DFT results

Within r2SCAN-L, Ru4CoAl5 intermetallic in P4/mmm is found to have an atomic volume of 13 Å³ per atom. Within MS2, CrB-type ZrSi is found to have an atomic volume of 17 Å³ per atom. When ZrSi (Cmcm) is measured, the volume is 17.49 Å³/atom (diffraction). Within PET-OMat-S (machine-learned potential), Al3NAs2 in I-4m2 (+0.75% [110] uniaxial strain) is found to have an atomic volume of 18 Å³ per atom. Within r²SCAN, SrAuSi2P3 in P21/m is found to have an atomic volume of 22 Å³ per atom. Within r²SCAN, TaRhCo4 intermetallic in F-43m (remark: doubtful) is found to have an atomic volume of 12 Å³ per atom. the lead hafnium oxide PbHfO3 in R3m (at a pressure of 5 GPa) was studied in HSE06, where its atomic volume equals 14 Å³ per atom. Experiment gives PbHfO3 (Pbam) at ambient pressure a volume of 13.97 Å³/atom (diffraction). the indium bismuth selenide InBiSe in P21/m was studied in rVV10, where its atomic volume equals 34 Å³ per atom. Within PET-MAD-S 1.6 (machine-learned potential), SrZrO3 in Pnma is found to have an atomic volume of 14 Å³ per atom. Measurements on it find a volume of 13.79 Å³/atom (diffraction). AgCuHgSnTe4 in I-4 was studied in HSE06, where its atomic volume equals 32 Å³ per atom. Within CHGNet 0.3.0 (machine-learned potential), L12 VPt3 is found to have an atomic volume of 15 Å³ per atom. In experiments on it, the volume is 14.49 Å³/atom (diffraction). Within HSE06, Pb5SiC2 in R3m is found to have an atomic volume of 25 Å³ per atom. the yttrium nickel boride YNiB2 in Amm2 (at a pressure of 4 GPa) was studied in PBEsol, where its atomic volume equals 13 Å³ per atom. Within PET-OMAD-S (machine-learned potential), the barium tantalum oxide BaTa2O6 in C2/m is found to have an atomic volume of 16 Å³ per atom. YRu2GeSi in I4mm (under biaxial strain of +3% in the (001) plane) was studied in r2SCAN+SOC, where its atomic volume equals 18 Å³ per atom. Within r²SCAN, CsLiCu2Br4 in I222 (+1% uniaxial strain along [100]) is found to have an atomic volume of 32 Å³ per atom. Within PET-OMAD-S (machine-learned potential), the scandium indium aluminum nitride Sc2In3AlN6 in C2/m is found to have an atomic volume of 11 Å³ per atom.